Ag2InGaSe4 [I-4, tetragonal] was studied in r²SCAN+rVV10, where its theoretical density equals 5.70 g/cm³, its energy above the convex hull of competing phases equals 1 meV per atom and its cohesive energy equals 3.35 eV atom⁻¹.
Within r²SCAN+rVV10, RbTiTe2 [R-3m, rhombohedral] is found to have a volume per atom of 31.2 Å³/atom.
VRu2B [Fm-3m, cubic] was studied in r2SCAN, where its formation energy per atom equals -0.19 eV atom⁻¹.
Within r2SCAN, the (11-20) surface plane of ScZrTa3Os5 [R3m, rhombohedral] is found to have a surface energy σ of 2.23 J/m2.
bilayer Ruddlesden–Popper La3Ni2O7 [Cmcm, orthorhombic] was studied in HSE06, where its calculated Eg (direct) equals 1.99 eV, its theoretical density equals 7.11 g/cm³ and its energy above the convex hull of competing phases equals 14 meV per atom.
Sr2MgP2 [Cmc2_1, orthorhombic] was studied in r²SCAN+rVV10, where its net magnetic moment μ equals 0.00 μB/atom.
Within r2SCAN, MnZn2As2 [P4_2/nmc, tetragonal] is found to have a bulk modulus B0 of 62 GPa.
RuNb2O6 [P2_1, monoclinic] was studied in r2SCAN, where its formation energy per atom equals -2.42 eV atom⁻¹.
Ba2V5As5 [I4/m, tetragonal] (double counting: fixed, bands: pbesol, kelvin: 600) was studied in PBEsol+DMFT at 600 K with a fixed double counting, paramagnetic, where its paramagnetic DMFT band gap equals 0.0 eV, its m*/m_DFT from DMFT equals 1.46, its Sommerfeld parameter γ per f.u. in dynamical mean-field theory (DMFT) equals 29.7 mJ/(mol K²), its largest long-lived local moment along one axis in paramagnetic DMFT equals 0.48 μ_B and its maximum DMFT instantaneous local moment √⟨m_z²⟩ equals 1.94 μ_B.
HfTa2Sn3 [Amm2, orthorhombic] was studied in r2SCAN, where its net magnetic moment μ equals 0.00 μB/atom.
Within r²SCAN+rVV10, Ag3ZrNbS5 [P1] is found to have a theoretical density of 5.40 g/cm³, an energy above the convex hull of competing phases of 34 meV per atom, a cohesive energy of 4.69 eV atom⁻¹ and a DOS at the Fermi level of 0.17 per eV per atom.
Experimentally, LiInF4 (Pbcn) has a volume of 11.54 Å³/atom (diffraction). LiInF4 [I4_1/a, tetragonal] was studied in r2SCAN, where its volume per atom equals 10.9 Å³/atom.
Within PBEsol+DMFT at 600 K with a fixed double counting, paramagnetic, V2PdAu2 [Immm, orthorhombic] (double counting: fixed, bands: pbesol, kelvin: 600) is found to have a paramagnetic DMFT band gap of 0.0 eV, a m*/m_DFT from DMFT of 2.58, a Sommerfeld parameter γ per f.u. in dynamical mean-field theory (DMFT) of 41.7 mJ/(mol K²), a largest long-lived local moment along one axis in paramagnetic DMFT of 1.55 μ_B and a maximum DMFT instantaneous local moment √⟨m_z²⟩ of 2.45 μ_B.
Within r2SCAN, Zn4CoMnGe3Te9 [Cm, monoclinic] is found to have a site magnetic moment (max.) of 4.29 μ_B, a magnetisation μ0M of 0.00 T and a lowest energy among non-FM spin configurations, referenced to FM of -84.7 meV per magnetic atom.
AuO [Pbam] was studied in r²SCAN+U, where its theoretical density equals 10.71 g/cm³.
The (10-10) surface plane of SiI2 [R-3, rhombohedral] was studied in r2SCAN, where its surface energy σ equals 0.01 J/m2.
Within r2SCAN, Ag3PdGaO4 [C2/m, monoclinic] is found to have a formation energy per atom of -0.80 eV atom⁻¹.
Within r2SCAN, MgIn2Ga [Amm2] is found to have a net magnetic moment μ of 0.00 μB/atom.
Within r²SCAN+U+rVV10, CaMnAl2O6 [C2/m] is found to have a formation energy per atom of -2.96 eV atom⁻¹.
Ru2SiO7 [C2/c, monoclinic] was studied in r²SCAN+rVV10, where its volume per atom equals 9.5 Å³/atom.
SrFeAsO [Cmc2_1, orthorhombic] was studied in r2SCAN, where its calculated band gap equals 0.89 eV.
Mn2Pt2Al [I4/mmm, tetragonal] was studied in r2SCAN, where its bulk modulus B0 equals 142 GPa.
As measured, Zn2SiO4 (willemite, R-3) has a formation enthalpy of -2.423 eV/atom (298 K). Within r2SCAN, Zn2SiO4-III [Pnma] (no spin) is found to have a formation energy per atom of -2.25 eV atom⁻¹.
Experiment gives YVO4 (zircon, I41/amd) a band gap of 3.8 eV (single crystal, optical absorption and reflectance). Within HSE06, YVO4 [Cmc21] is found to have a calculated Eg (direct) of 3.70 eV.